* YTl2NaF6 (C2/m, No. 12): r²SCAN calculated direct band gap with SOC 4.55 eV
* Hg3Tl2Se4 (C2/c, No. 15): r2SCAN+rVV10 calculated direct band gap with SOC 1.39 eV [lab value: optical gap 1.57 eV (at an unstated temperature)]
* TlAsS2O8 (R-3): r²SCAN calculated direct band gap with SOC 4.22 eV
* Zr3SnO4F6 (Fm-3m): r²SCAN calculated direct band gap with SOC 3.27 eV
* YZnNpO6 (P-31c): r²SCAN calculated direct band gap with SOC 0.93 eV
* ZnCdPbCl6 (P-31c, No. 163): r2SCAN+rVV10 calculated direct band gap with SOC 3.29 eV
* TaOsSb (F-43m): r²SCAN calculated direct band gap with SOC 1.80 eV
* TlNCl (Immm): r2SCAN+rVV10 calculated direct band gap with SOC 3.50 eV